Ti2TaNbB8 [Pmmm] / PET-OMat-S (machine-learned potential) / shear modulus (Hill average) 226.6 GPa / Young's modulus (Hill average) 529.9 GPa
BeHg2Cd2Te5 [R3m] / PET-OMAD-S (machine-learned potential) / shear modulus (Hill average) 13.85 GPa / Young's modulus (Hill average) 37.49 GPa / elastic constant C11 60.31 GPa / elastic constant C12 31.55 GPa / elastic constant C13 31.18 GPa / elastic constant C33 79.31 GPa
Ta3NiSi4 [No. 6] / MACE-MPA-0 (machine-learned potential) / shear modulus (Hill average) 63.41 GPa / Young's modulus (Hill average) 172.1 GPa
Cs2LiLuCl6 [R-3m] / SevenNet-l3i5 (machine-learned potential) / shear modulus (Hill average) 7.61 GPa / Young's modulus (Hill average) 19.83 GPa / elastic constant C11 27.33 GPa / elastic constant C12 11.82 GPa / elastic constant C13 9.66 GPa / elastic constant C33 34.69 GPa
IrCu3N [No. 221] / SevenNet-0 (machine-learned potential) / shear modulus (Hill average) 45.11 GPa / Young's modulus (Hill average) 125.6 GPa / elastic constant C11 268.2 GPa / elastic constant C12 155.3 GPa / elastic constant C44 38.81 GPa / Poisson's ratio (Hill average) 0.392
bct carbon [No. 139] / DFT (r2SCAN) / shear modulus (Hill average) 443.1 GPa / Young's modulus (Hill average) 981.6 GPa / elastic constant C11 972.2 GPa / elastic constant C12 177.2 GPa / elastic constant C13 53.51 GPa; vs experiment: C (diamond, Fd-3m): shear modulus 530.6 GPa (300 K); C (phase not stated): Young's modulus 1030 GPa (single crystal, carbon whisker, 2-10 micron, along whisker axis)
Sn2GeSi [No. 156] / PET-OMAD-S (machine-learned potential) / shear modulus (Hill average) 26.67 GPa / Young's modulus (Hill average) 68.46 GPa / elastic constant C11 91.02 GPa / elastic constant C12 38.71 GPa / elastic constant C13 29.47 GPa / elastic constant C33 97.51 GPa
lanthanum mononitride (LaN) [No. 225], on the lattice of TmN / PET-OMat-S (machine-learned potential) / shear modulus (Hill average) 48.67 GPa / Young's modulus (Hill average) 138.7 GPa / elastic constant C11 557.6 GPa / elastic constant C12 180.8 GPa / elastic constant C44 9.95 GPa / Poisson's ratio (Hill average) 0.425
Sn2CS [P63/mmc] / PET-OMAD-S (machine-learned potential) / shear modulus (Hill average) 50.67 GPa / Young's modulus (Hill average) 128.3 GPa / elastic constant C11 147.5 GPa / elastic constant C12 55.65 GPa / elastic constant C13 53.95 GPa / elastic constant C33 209.8 GPa
Pb3SnSe4 [No. 65] / DFT-PBEsol / shear modulus (Hill average) 30.06 GPa / Young's modulus (Hill average) 76.10 GPa / Poisson's ratio (Hill average) 0.266 / longitudinal speed of sound in a polycrystal 3.460 km/s / transverse speed of sound in a polycrystal 1.954 km/s / elastic Debye temperature 213.5 K
Zn3Al2O6 [No. 160] / SevenNet-l3i5 (machine-learned potential) / shear modulus (Hill average) 52.74 GPa / Young's modulus (Hill average) 143.0 GPa / elastic constant C11 231.7 GPa / elastic constant C12 146.7 GPa / elastic constant C13 104.6 GPa / elastic constant C33 315.6 GPa
Hg2ZnTe3 [Imm2] / Stillinger-Weber (force field) / shear modulus (Hill average) 15.87 GPa / Young's modulus (Hill average) 42.63 GPa / Poisson's ratio (Hill average) 0.343 / longitudinal speed of sound in a polycrystal 2.999 km/s / transverse speed of sound in a polycrystal 1.466 km/s / elastic Debye temperature 154.7 K
InGa3Al3N7 [Cm] / PET-OMAD-S (machine-learned potential) / shear modulus (Hill average) 92.98 GPa / Young's modulus (Hill average) 237.5 GPa / Poisson's ratio (Hill average) 0.277 / Vickers hardness (empirical estimate) 14.04 GPa / longitudinal speed of sound in a polycrystal 7.628 km/s / transverse speed of sound in a polycrystal 4.234 km/s
rock salt stannous selenide / DFT (LDA) / shear modulus (Hill average) 35.89 GPa / Young's modulus (Hill average) 89.70 GPa / Poisson's ratio (Hill average) 0.249 / longitudinal speed of sound in a polycrystal 4.099 km/s / transverse speed of sound in a polycrystal 2.368 km/s / elastic Debye temperature 265.4 K; vs experiment: SnSe (Pnma): Young's modulus 26.4 GPa (ultrasonic pulse echo), transverse speed of sound 1250 m/s (ultrasonic pulse echo); SnSe (phase not stated): Debye temperature 210 K (80 K); SnSe (α, Pnma): shear modulus 16 GPa, Poisson's ratio 0.22, longitudinal speed of sound 2.717 km/s
MnFeNi6 [P4/mmm] / MEAM (force field) / shear modulus (Hill average) 78.85 GPa / Young's modulus (Hill average) 206.6 GPa / elastic constant C11 293.2 GPa / elastic constant C12 100.8 GPa / elastic constant C13 148.0 GPa / elastic constant C33 252.1 GPa
Mg2Si [Fm-3m] / DFT-PBE / shear modulus (Hill average) 46.77 GPa / Young's modulus (Hill average) 109.2 GPa / elastic constant C11 119.0 GPa / elastic constant C12 22.63 GPa / elastic constant C44 45.84 GPa; vs experiment: shear modulus 47.6 GPa (single crystal, isotropic average of measured single-crystal elastic constants), Young's modulus 120 GPa (antifluorite), C11 121 GPa, C12 22 GPa, C44 46.4 GPa (sound velocities)
alpha-cristobalite germanium(IV) oxide / DFT-PBE / shear modulus (Hill average) 23.92 GPa / Young's modulus (Hill average) 51.10 GPa / elastic constant C11 46.41 GPa / elastic constant C12 2.65 GPa / elastic constant C13 9.77 GPa / elastic constant C33 40.27 GPa; vs experiment: GeO2 (amorphous): shear modulus 18 GPa; GeO2 (amorphous, glass): Young's modulus 43.3 GPa
Ti5Mo2C3N4 [Cm] / MACE-MPA-0 (machine-learned potential) / shear modulus (Hill average) 166.9 GPa / Young's modulus (Hill average) 422.3 GPa / Poisson's ratio (Hill average) 0.265 / longitudinal speed of sound in a polycrystal 9.108 km/s / transverse speed of sound in a polycrystal 5.153 km/s / elastic Debye temperature 795.3 K
CdHgSTe [No. 160] / PET-OMat-S (machine-learned potential) / shear modulus (Hill average) 10.29 GPa / Young's modulus (Hill average) 28.30 GPa / elastic constant C11 56.83 GPa / elastic constant C12 27.49 GPa / elastic constant C13 25.76 GPa / elastic constant C33 70.13 GPa
KBiO2 [No. 166] / MACE-MPA-0 (machine-learned potential) / shear modulus (Hill average) 34.23 GPa / Young's modulus (Hill average) 87.73 GPa / elastic constant C11 128.0 GPa / elastic constant C12 45.39 GPa / elastic constant C13 38.00 GPa / elastic constant C33 106.8 GPa
SnGeO4 [P-421m] / rigid-ion Morse (force field) / shear modulus (Hill average) 139.3 GPa / Young's modulus (Hill average) 351.0 GPa / elastic constant C11 366.3 GPa / elastic constant C12 189.1 GPa / elastic constant C13 147.4 GPa / elastic constant C33 504.8 GPa
TiTaNbIr9 [No. 99] / MACE-MPA-0 (machine-learned potential) / shear modulus (Hill average) 198.8 GPa / Young's modulus (Hill average) 502.8 GPa / elastic constant C11 581.7 GPa / elastic constant C12 245.1 GPa / elastic constant C13 244.0 GPa / elastic constant C33 571.7 GPa
Mn6FePtN2 [No. 123] / PET-OMat-S (machine-learned potential) / shear modulus (Hill average) 55.82 GPa / Young's modulus (Hill average) 140.6 GPa / elastic constant C11 169.1 GPa / elastic constant C12 69.39 GPa / elastic constant C13 44.01 GPa / elastic constant C33 227.1 GPa
Co2PtSi6 [No. 71] / SevenNet-l3i5 (machine-learned potential) / shear modulus (Hill average) 30.07 GPa / Young's modulus (Hill average) 84.62 GPa